Simulation summary

Ta14NbSn [Cmmm] by DFT (r2SCAN) -> DOS at the Fermi level (SOC included) 1.14 per eV per atom
Zr2CoIr3Si4 [P-4m2] by DFT (r2SCAN) (remark: metallic, and in good metals electrons carry most of the heat) -> ratio of bulk modulus to shear modulus 3.37, compressional wave velocity 5.41 km s⁻¹, sound velocity v_T (shear mode) 2.49 km s⁻¹, average sound speed v_avg 2.81 km s⁻¹, θ_D 337 K, minimum lattice thermal conductivity 0.94 W/mK
tetragonal cesium tantalum oxide Cs8Ta6O19 [I4/m, #87] by DFT (r2SCAN) -> computed smallest direct band-gap energy E_g,dir 4.19 eV, computed electronic band gap E_g with SOC included 4.19 eV
monoclinic lanthanum palladium telluride La4PdTe3 [P2/c, #13] by r²SCAN+rVV10 -> number of 5d electrons per lanthanum atom in filled states 2.1, occupied La 5d band center relative to the Fermi level -2.52 eV, number of 4f electrons per lanthanum atom in filled states 0.2, occupied La 4f band center relative to the Fermi level -2.40 eV, number of 4d electrons per palladium atom in filled states 9.2, occupied Pd 4d band center relative to the Fermi level -3.40 eV
monoclinic intermetallic Hf2Ti3Fe2 [C2/m, #12] by DFT (r2SCAN) -> EFG tensor eigenvalue V_zz for Hf 6.09 ×10²¹ V/m², EFG asymmetry parameter η at the Hf site 0.35, absolute value of the nuclear quadrupole coupling constant of hafnium 496 MHz, highest pure quadrupole resonance frequency of hafnium 105 MHz, EFG tensor eigenvalue V_zz for Fe 3.91 ×10²¹ V/m², EFG asymmetry parameter η at the Fe site 0.11
monoclinic niobium iron phosphide Nb2FeP [P21/m, #11] by DFT (r2SCAN) -> number of 4d electrons per niobium atom in filled states 4.4, occupied Nb 4d band center relative to the Fermi level -2.69 eV, number of 3d electrons per iron atom in filled states 6.8, occupied Fe 3d band center relative to the Fermi level -2.40 eV, number of 3p electrons per phosphorus atom in filled states 3.6, occupied P 3p band center relative to the Fermi level -5.11 eV
tetragonal ytterbium nickel arsenide YbNi4As2 [P42/mnm, #136] by DFT (r2SCAN) -> computed bandgap 0.0 eV [experiment: band gap 0 eV (a metal, no gap)]
trigonal thallium calcium mercury fluoride Tl3Ca2HgF9 [P-3m1, #164] by r²SCAN with spin–orbit coupling -> bandgap (r2SCAN, SOC included) 3.80 eV
triclinic C15H11NO2S6 [P-1, #2] by r²SCAN+rVV10 shifted to the HSE06 gap -> refractive index n (λ → ∞) 1.96, ε_∞ 3.86, refractive index at 589 nm 2.07, Δn(λ → ∞) 0.402, birefringence value (Δn) at λ = 589 nm 0.502, energy at which direct absorption first reaches 1 per micrometre 2.60 eV
CsErCuSe3 [Cmcm] by hybrid DFT (HSE06) (remark: 4f moments left out) -> magnitude of the largest Cu magnetic moment within atomic spheres 0.31 μ_B, magnitude of the largest Se magnetic moment within atomic spheres 0.16 μ_B
monoclinic AgBO2 [C2/c, #15] by hybrid DFT (HSE06) -> computed smallest direct band-gap energy E_g,dir 3.28 eV, computed electronic band gap E_g with SOC included 3.18 eV
monoclinic Ca2B2O5 [P21/c, #14] by r²SCAN with spin–orbit coupling -> valence-band spin splitting Δ_v 0.00 meV, valence-band spin-splitting strength α_v 0.00 eV Å, conduction band spin-splitting energy 0.00 meV, k-linear conduction-band spin-splitting coefficient 0.00 eV Å